{"compound": "CdTlAg4La2", "space_group": "P4/mmm, tetragonal", "system": "shear strain of +1.8% between the [001] and [110] directions", "method": "DFT (PBE)", "computed band gap [eV]": 0.0}
{"compound": "Ti3P-type Nb3Si", "space_group": "P42/n", "method": "r2SCAN meta-GGA", "volume [Å3/atom]": 17, "experiment": "volume 16.95 Å³/atom (diffraction)"}
{"compound": "CuPt-ordered AlGaAs2", "system": "uniaxial strain ε = +3.6% along [0001]", "method": "GFN1-xTB (tight binding)", "remark": "without LO-TO splitting", "top zone-centre optical mode [cm-1]": 315}
{"compound": "NbTiSr2O6", "space_group": "P4/mmm, tetragonal", "method": "DFT-LDA", "formation energy from the elements [eV/atom]": -3.4}
{"compound": "ScVC2", "space_group": "R-3m", "method": "DFT (PBE)", "density of electronic states g(E) within roughly 0.2 eV on either side of the Fermi level [states/eV per atom]": 0.220, "Fermi-surface average of vF [10⁵ m/s]": 4.041}
{"compound": "Cu2NF", "space_group": "P-4m2, tetragonal", "system": "biaxially strained by -1.5% in the (001) plane", "method": "PET-OMat-S (machine-learned potential)", "volume [Å3/atom]": 12}
{"compound": "TiWCO", "space_group": "R3m", "method": "RPBE", "volume [Å3/atom]": 11}
{"compound": "R8 Si", "method": "GFN1-xTB (tight binding)", "Hill shear modulus [GPa]": 44.66, "Hill-averaged Young's modulus [GPa]": 111.0, "energy relative to the lonsdaleite phase [meV per atom]": 159.7, "Voigt-Reuss-Hill Poisson ratio ν_VRH": 0.242, "Vickers hardness (empirical model) [GPa]": 6.744, "longitudinal wave velocity of the polycrystalline aggregate [km/s]": 7.485, "experiment": "Si (Fd-3m): Young's modulus 160 GPa (roughly), Poisson's ratio 0.23 (polycrystal), microindentation hardness 1150 kgf/mm²; Si (diamond structure, Fd-3m): longitudinal speed of sound 8433 m/s; Si (diamond, Fd-3m): shear modulus 67 GPa (298 K, in the (111) plane)"}
{"compound": "SnAl2BaO6", "space_group": "P4/mmm, tetragonal", "system": "under 8 GPa pressure", "method": "DFT (PBEsol)", "volume strain εV [%]": -4.091}
{"compound": "NiCuAl2", "space_group": "P4/mmm", "method": "DFT (PBE)", "volume [Å3/atom]": 13}
{"compound": "Tm2Ni5B4", "space_group": "Fmmm", "method": "DFT (PBE)", "volume [Å3/atom]": 11}
{"compound": "Sn6Cu5Au", "space_group": "P-3m1, trigonal", "system": "under 4 GPa pressure", "method": "DFT (PBEsol)", "volume [Å3/atom]": 18}
{"compound": "HfPtS4", "space_group": "P2/m", "method": "DFT (PBEsol)", "computed band gap [eV]": 0.7}
{"compound": "Bi2TeSe", "space_group": "P3m1, trigonal", "system": "uniaxial strain ε = -1.5% along [1-100]", "method": "PBE+D3(BJ)", "ΔE vs. the undeformed cell [meV per atom]": 1.095, "uniaxial tensile stress (negative in compression) [GPa]": -0.751}
{"compound": "SnAl2SrO6", "space_group": "P4/mmm, tetragonal", "method": "DFT (PBE)", "volume [Å3/atom]": 11}
{"compound": "PdBaF4", "space_group": "I4/mcm, tetragonal", "system": "biaxially strained by -2.25% in the (110) plane", "method": "PET-OMat-S (machine-learned potential)", "ΔE vs. the undeformed cell [meV per atom]": 4.810, "average in-plane stress (σxx + σyy)/2 (tensile > 0) [GPa]": -1.964}
{"compound": "GeZr2O6", "space_group": "Immm, orthorhombic", "method": "SevenNet-l3i5 (machine-learned potential)", "volume [Å3/atom]": 11}
{"compound": "Al4Se3S", "space_group": "P3m1, trigonal", "system": "uniaxial strain ε = -1% along [11-20]", "method": "PBE+D3(BJ)", "mean strain normal to the load axis [%]": 0.220}
{"compound": "Th2Zn17", "space_group": "R-3m", "method": "MACE-MPA-0 (machine-learned potential)", "volume [Å3/atom]": 17, "experiment": "volume 16.35 Å³/atom (diffraction)"}
{"compound": "Sc2CS", "space_group": "R3m, rhombohedral", "method": "DFT (PBEsol)", "remark": "without LO-TO splitting", "top zone-centre optical mode [cm-1]": 657}
{"compound": "Cu2AuCl3", "space_group": "P-3m1", "method": "DFT (PBE)", "volume [Å3/atom]": 19}
{"compound": "Al3P2As", "space_group": "P3m1, trigonal", "method": "DFT (PBE)", "remark": "doubtful: it includes the strain energy of another functional's geometry", "formation energy from the elements [eV/atom]": -0.6}
{"compound": "TaCo2", "space_group": "Fd-3m", "method": "EAM (force field)", "volume [Å3/atom]": 13, "experiment": "volume 12.59 Å³/atom (diffraction)"}
{"compound": "SnCu3Pt3Sb", "space_group": "Pmm2, orthorhombic", "method": "DFT (PBE)", "formation energy from the elements [eV/atom]": -0.2}